DFT results

formula, symmetry, case, functional, remark, result, measured
IrNaSe2, P-3m1, -, DFT-PBEsol, doubtful, one-third of the trace of the high-frequency dielectric tensor 12.60; orientationally averaged refractive index in the long-wavelength limit 3.550, -
ordered K2S0.5Te0.5, R-3m, -, DFT-r2SCAN, -, volume per atom 40 Å³ per atom, -
CdO, Pm-3n, -, PET-OMAD-S (machine-learned potential), -, K0 84 GPa, "CdO (Fm-3m): bulk modulus = 150 GPa (powder, high-pressure X-ray diffraction)"
Sb2SiTe4, R-3m, -, rev-vdW-DF2, -, ΔHf 0.0 eV atom⁻¹, -
Br2HSc, P6_3/mmc, -, vdW-DF-C09, -, calculated band gap Eg 2.5 eV, -
As2BiY3, P-3m1, -, PET-OMat-S (machine-learned potential), -, "elastic stiffness coefficient c44 51.83 GPa; Hill-averaged Poisson ratio 0.259; longitudinal sound velocity vl (polycrystalline) 4.224 km s⁻¹; speed of sound (shear waves, polycrystal) 2.409 km s⁻¹; Debye temperature (elastic) 266.0 K", -
Gd3OSc, Pm-3m, under 4.5 GPa, SevenNet-0 (machine-learned potential), not the ground state, softest optical mode frequency at q = 0 (negative if unstable) -108.2 1/cm, -
Cu2TeS, Cmc21, -, DFT-r2SCAN, -, ΔHf -0.1 eV atom⁻¹, -
Sc2BaSnO6, R3, -, DFT-PBEsol, without LO-TO splitting, maximum zone-center phonon frequency (no LO-TO splitting) 672 1/cm, -
epsilon-InSe, -, -, HSEsol, -, calculated lowest direct bandgap 1.042 eV, "band gap = 1.31 eV (4 K, near-band-edge photoluminescence peak)"
In4Al2As3Sb3, P3m1, on the lattice of In4Ga2As3Sb3, DFT-r2SCAN, -, nearest-neighbor distance averaged over all atoms 2.643 Å; average nearest-neighbor distance at the 4-coordinate Al site 2.606 Å, -
CaCo2SiPb, I4mm, -, BEEF-vdW, -, ΔHf -0.2 eV atom⁻¹, -